SnGeBi4Te8 (space group Cm, monoclinic) was studied in PBE0@PBE (remark: doubtful: the step to a band edge, which was taken from another method's bands, may not hold here), where its theoretical minimum direct band gap equals 0.616 eV.
Experiment gives PbO (P4/nmm) a smallest direct gap of 2.84 eV (300 K, optical absorption). massicot (PbO) was studied in PBE0@PBE, where its theoretical minimum direct band gap equals 3.995 eV.
As measured, bulk SnO (P4/nmm) has a smallest direct gap of 2.5 eV. A two-dimensional crystal of α-SnO (space group P4/nmm, tetragonal) (number of layers: 1) was studied in revPBE+D3(BJ), where its theoretical minimum direct band gap equals 3.268 eV.
Within GGA-PBE, SnGe (010) (space group Imm2, orthorhombic) (7.2 Å film with H-terminated surfaces) (remark: doubtful: the gap is so narrow that the bands may be crossed or inverted) is found to have a theoretical minimum direct band gap of 0.089 eV.
NbVO5 (010) (space group Cm, monoclinic) (9.2 Å thin film) was studied in PBE0+D3(BJ)-ATM, where its theoretical minimum direct band gap equals 4.136 eV.
Sc2TiSiO7 (010) (space group Cm, monoclinic) (4.4 Å thin film) was studied in RPBE, where its theoretical minimum direct band gap equals 3.119 eV.
Within HSE, the (010) surface of La3LuO6 (space group Cm) (3.8 Å film) is found to have a theoretical minimum direct band gap of 4.015 eV.
Within GGA-PBE, HgSO4 (100) (space group Pmn2_1, orthorhombic) (16.4 Å thin film) is found to have a theoretical minimum direct band gap of 1.972 eV.
3R-ZrCl2 (space group R3m) was studied in LDA, where its theoretical minimum direct band gap equals 1.482 eV.
In the lab, bulk AgInSe2 (chalcopyrite, I-42d) shows a band gap of 1.24 eV (300 K). chalcopyrite AgInSe2 (110) (6.6 Å thin film) was studied in HSEsol, where its theoretical minimum direct band gap equals 2.248 eV.
When Mg0.25Zn0.75O (alloy, wurtzite, P63mc) is measured, the band gap is 3.8 eV (film, 300 K, optical absorption). MgZn3O4 (11-20) (space group P3m1, trigonal) (8.2 Å thin film) was studied in GGA-PBE, where its theoretical minimum direct band gap equals 1.659 eV.
B3Al2As5 (space group C2, monoclinic) was studied in r²SCAN, where its theoretical minimum direct band gap equals 1.937 eV.